{"formula": "post-perovskite calcium iridate", "xc": "PET-OMat-S (machine-learned potential)", "volume [Å³/atom]": 11.6, "observed": "volume 11.30 Å³/atom (100 K, diffraction)"}
{"formula": "Ga4PAsSb2", "sg": "P1", "case": "P1 order with 58% unlike pairs", "xc": "PBE", "energy of formation [eV/atom]": -0.23}